DFT results

DFT (r2SCAN) run on orthorhombic Fe2Co (space group Cmcm) finished: volume = 11 Å3/atom
r²SCAN+U with the gap of HSE06, with independent particles run on monoclinic Ag2CuO4 (space group P21) finished: film k at 365 nm = 1.91, index of refraction of the film at 365 nm = 3.58
DFT (r2SCAN) run on tetragonal TaPd4 (space group I4/m) finished: ρ(300 K) = 34 uOhm cm
r²SCAN+rVV10 run on monoclinic Fe2Se3S (space group Pm) finished: ΔE_f = -0.4 eV atom⁻¹
hybrid DFT (HSE06) run on monoclinic Na2Si2O5 (space group P21/c) finished: theoretical bandgap = 6.3 eV
r²SCAN+rVV10 run on tetragonal Ba4SrSn5O15 (space group P4/mmm) finished: total magnetic moment per atom = 0.0 μB/atom
Boltzmann equation in r²SCAN+rVV10 run on trigonal Bi2GaAsTe6 (space group P3m1) finished: mean relative spectral width of the phonon modes at 300 K from Boltzmann transport theory at the r²SCAN level = 11.88 %
r²SCAN+rVV10 run on monoclinic MgBr2·6H2O (space group C2/m) finished: ΔE_f = -1.2 eV atom⁻¹ [observed: formation enthalpy -2408 kJ/mol for MgBr2(H2O)6, or -1.188 eV/atom (monoclinic)]
DFT (r2SCAN) run on hexagonal Ca3Mg6Ge2Si3 (space group P63/m) finished: D_calc = 2.69 g/cm^3, energy relative to competing phases = 50 meV per atom, E_coh per atom = 3.14 eV atom⁻¹
DFT (r2SCAN) run on Ca2AuIn8 (space group P4/mmm) finished: volume = 25 Å3/atom
harmonic phonons (r²SCAN+rVV10, with PBEsol+U's Born charges) run on trigonal AgCrP2S6 (space group P-31c) finished: lowest optical phonon frequency ω_opt(Γ) in r2SCAN (< 0 if imaginary) = 23 1/cm, highest zone-centre mode frequency from r²SCAN, neglecting LO–TO splitting = 572 1/cm, lowest r2SCAN vibrational frequency among modes that double the unit cell (negative for an imaginary mode) = 16 1/cm, phonon ω_min (r2SCAN, negative if imaginary, else 0) = 0 1/cm, highest lattice vibrational frequency from the r2SCAN meta-GGA = 586 1/cm, mean vibrational frequency from the r²SCAN functional = 261 1/cm [observed: AgCrP2S6 (P2/c): highest zone-centre phonon 656.8 cm⁻¹ (Raman scattering)]
Boltzmann equation in PET-MAD, on a structure that the potential relaxed and DFT didn't run on rhombohedral ZnSiF6 (space group R-3), temperature: 300 finished: fractional contribution of the wave-like channel to κ_ph at T = 300 K from the BTE using a machine-learning potential (MLP) = 6.00 %, relative contribution of four-phonon processes to the scattering of heat-carrying modes at 300 K, from the Boltzmann transport equation with a machine-learned potential = 13.0 %, MFP below which phonons contribute 50% of κ_lat at 300 K (ML potential, BTE) = 20.5 nm, a-axis lattice thermal conductivity at 300 K (BTE, machine-learned potential) = 4.06 W/mK, lattice thermal conductivity κ_b at 300 K from BTE calculations with an ML potential = 4.06 W/mK, lattice thermal conductivity along [001] at 300 K obtained by solving the BTE with MLIP force constants = 5.39 W/mK
Boltzmann equation in r²SCAN run on ThNiSn (space group F-43m), temperature: 300 finished: mean phonon thermal conductivity at 300 K calculated with the r2SCAN functional = 6.58 W/mK, lattice thermal conductivity along the least conductive direction at 300 K (BTE, r2SCAN) = 6.58 W/mK, ratio of maximum to minimum directional lattice thermal conductivity at 300 K from the Boltzmann transport equation with the r2SCAN functional = 1.00, mean relative spectral width of the phonon modes at 300 K from Boltzmann transport theory at the r²SCAN level = 1.20 %, relative coherence contribution to the lattice thermal conductivity at 300 K (BTE, r2SCAN) = 1.76 %
Boltzmann equation in r²SCAN+rVV10 run on tetragonal Si2CS2 (space group I-4m2), temperature: 300 finished: average κ_L at 300 K (BTE, r2SCAN) = 96.93 W/mK, minimum over directions of the lattice thermal conductivity (LTC) at 300 K using r²SCAN with a dispersion correction = 4.01 W/mK, ratio of maximum to minimum directional lattice thermal conductivity at 300 K from the Boltzmann transport equation with the r2SCAN functional = 35.75, r2SCAN+vdW average phonon linewidth-to-frequency ratio at 300 K = 0.3 %, relative coherence contribution to the lattice thermal conductivity at 300 K (BTE, r2SCAN) = 0.00 %
r²SCAN+rVV10 run on In3Al2BiSb4 (space group R3m), (11-20) surface finished: VBM depth below vacuum = 4.8 eV
DFT-PBEsol run on tetragonal SiS2 (space group I-42d), temperature: 300 finished: lattice thermal conductivity κ_l parallel to c at T = 300 K from Boltzmann transport calculations with the PBEsol functional = 11.80 W/mK